cubic AuCu₄Th (space group F4̄3m) / DFT-r2SCAN / bulk elastic modulus 137 GPa
tetragonal Cd₂Os₂Ti₃ (space group I4/mmm) / DFT-r2SCAN / bulk elastic modulus 136 GPa
α-Y₂Si₂O₇ / DFT-PBEsol / rigidity modulus 52 GPa / Young's modulus 135 GPa [experimental value: Y2Si2O7 (C2/m): shear modulus = 65 GPa, Young's modulus = 170 GPa]
monoclinic PbSi₂O₅ (space group P2₁/c) / DFT-HSE06 / net magnetization 0.00 μB per atom
hexagonal GaCu₃ (space group P6₃/mmc) / DFT-r2SCAN / atomic volume 12.1 Å3/atom
triclinic LiMg₅Nb₅O₂₁S (space group P1), no spin / r2SCANh / theoretical band gap 4.97 eV
tetragonal PtPd₂Se₃ (space group P4₂/mbc) / DFT-r2SCAN / density 8.87 g/cc / decomposition energy (negative if stable) 7 meV/atom / cohesive energy of the solid 3.96 eV atom⁻¹
triclinic Pd₄CdHgTe₁₂ (space group P1̄) / r2SCAN+rVV10 / formation energy per atom -0.26 eV atom⁻¹
(001)-oriented tetragonal BeLi₂SiO₄ surface (space group I4̄2m) / r2SCAN+rVV10 / surface energy γ 1.56 J/m2
Ag2Te3O8 (space group P-1) / DFT-HSE06 / theoretical band gap 2.78 eV
LiAgBeSiS4 (space group I-4) / DFT-r2SCAN / net magnetization 0.00 μB per atom
(001)-oriented orthorhombic SnBa₂Li surface (space group Pnma) / PET-MAD, on structures that it relaxed and DFT didn't (remark: on (001), next to Ba, Li and Sn) / machine-learned force field (MLFF) energy of side-by-side N₂ dissociation products at MLFF-optimized geometries -0.27 eV